Simulation summary

Calculations on titanium vanadium oxide (TiVO₄) in #31 with WC yield a computed band gap of 0.00 eV.
With PBE, we obtain for TaNb₃As₂P₂ in #8 (uniaxial [100] strain of +0.8%) a computed band gap of 0.00 eV.
Calculations on gallium aluminum nitride (Ga₂AlN₃) in #44 ([010] axis strained by +2%, remaining dimensions unchanged) with r²SCAN+rVV10+SOC yield a computed band gap of 2.75 eV. In experiments on Ga2AlN3 (alloy, P63mc), the band gap is 4.09 eV (film, photoluminescence peak).
With HSE06@PBE, we obtain for sodium bromide (NaBr) in #216 a computed band gap of 5.37 eV. When NaBr (Fm-3m) is measured, the band gap is 7.1 eV.